Formula; Symmetry; Case; Method; Band gap in PBE [eV]; expt.
BaPd4Ge4; I422, tetragonal; compare: mixture; DFT-PBE; 0.00; -
YIr2Si2; P4/nmm, tetragonal; compare: structure; DFT-PBE; 0.00; band gap 0 eV (a metal, no gap)
KAu3Se2; P-3m1, trigonal; compare: mixture; DFT-PBE; 1.39; -
MgZr2Ni2; P4/mbm, tetragonal; compare: mixture; DFT-PBE; 0.00; -
Zr6Pt16Si7; Fm-3m; compare: mixture; DFT-PBE; 0.00; -